First-principles data

[r2SCAN] Bi₂CF₂ (space group P-3m1, #164), in the Y₂CF₂ lattice: bulk modulus B = 183 GPa
[rev-vdW-DF2] rock-salt SrO (space group Fm-3m): bulk modulus B = 88 GPa; vs experiment: bulk modulus 88 GPa (ultrasonic pulse-echo)
[MACE-MPA-0 (machine-learned potential)] BaPd₂Si₂ (space group P4/nmm, #129): bulk modulus B = 37 GPa
[r2SCAN] Ba2PdS (space group R-3m): bulk modulus B = 37 GPa